DFT results

Crystal; Symmetry; System; Method; Remark; Calculated bandgap energy [eV]; expt.
BaTiO3; Amm2; -; r²SCAN; -; 2.7; BaTiO3 (tetragonal, P4mm): band gap 3.2 eV (approximate)
Sr2HfNbO6; P4/mmm; -; rVV10; -; 0.0; -
hexagonal AgBeSb; P63mc; -; HSE03; -; 0.0; -
tetragonal SrTiO3; -; -; HSE06; -; 3.5; band gap 3.25 eV (perovskite, single crystal, 8 K, time-gated photoluminescence)
Ba2AgAuBi2; P-6m2; -; B3LYP; -; 0.0; -
trigonal WTaS3Se; P3m1; -; HSE06; -; 0.0; -
tetragonal WMoSi4; I41/amd; -; r²SCAN; -; 0.0; -
orthorhombic Cs2Pb2Br3I3; Pmmm; -; PBE; -; 1.4; Cs2Pb2Br3I3 (alloy, Pnma): band gap 2.17 eV (film, 295 K, optical absorption)
InGaTe2; I222; -; PBE; -; 0.2; -
TaWCo6; P-6m2; +1.5% biaxial strain in the (0001) plane, other dimensions held; LDA; -; 0.0; -
hexagonal InAs; P63/mmc; at 4 GPa; SCAN; -; 0.0; InAs (F-43m) at ambient pressure: band gap 0.36 eV
orthorhombic Nb2HfSi6; C222; -; PBE; -; 0.0; -
CsCl-type CsBr; Pm-3m; at 3 GPa; HSE06@PBE; -; 5.9; CsBr (Pm-3m) at ambient pressure: band gap 7.3 eV
L12 Pd3Fe; Pm-3m; -; LAK; -; 0.0; band gap 0 eV (a metal, no gap)
Ru; -; (0001) biaxial strain, ε = +1.5%; r²SCAN; -; 0.0; unstrained Ru (hexagonal, P63/mmc): band gap 0 eV (a metal, no gap)
trigonal Sn2Si4C5Ge; P3m1; (0001) biaxial strain, ε = -1%; r²SCAN; -; 0.0; -
PbZnSSe; P4/mmm; on the lattice of PbCdSSe; PBEsol; -; 0.0; -
hexagonal MoVTe4; P-6m2; -; r²SCAN; doubtful: so small a gap may close between the k-points; 0.1; -
SnGeSi10; Cm; -; GFN1-xTB (tight binding); -; 0.3; -
cubic TiSiO4; F-43m; -; GW (G0W0@PBE); -; 7.2; -
rhombohedral In4SiGe3O14; R-3m; under uniaxial strain of -3% in the [1-100] direction; HSE06@PBE; -; 2.9; -
cubic YAg3C; Pm-3m; lattice fixed to that of ScAg3C; PBEsol; -; 0.0; -
ZrTiO4; I-4m2; +2% biaxial strain in the (001) plane; LDA; -; 2.0; unstrained ZrTiO4 (alloy, Pbcn): band gap 3.65 eV (diffuse reflectance at room temperature)
trigonal CdHgSe2; P3m1; -; HSE06; -; 0.2; -
TiNbBr6; Fm-3m; at 1 GPa; rVV10; -; 0.0; -
1T-SnSe2; P-3m1; -; HSE06; -; 0.9; band gap 1.0 eV
Zn2SnGeO6; R3; +1.5% uniaxial strain along [0001]; PBEsol; -; 1.3; -
cubic Na3ScI6; Fm-3m; at 3 GPa; HSE06; -; 3.2; -
CsCl-type RbBr; Pm-3m; -; PBE; -; 3.9; RbBr (Fm-3m): band gap 7.5 eV (at an uncertain temperature)
orthorhombic InAlPSb; Pmm2; under uniaxial strain of +1.5% in the [100] direction; GLLB-SC; -; 1.0; -
α-Si3N4; P31c; +2.4% biaxial strain in the (11-20) plane; GFN1-xTB (tight binding); -; 5.0; unstrained Si3N4 (P31c): optical gap 5.6 eV (powder, diffuse reflectance edge)
cubic La4Rh3; I-43d; -; LAK; -; 0.0; -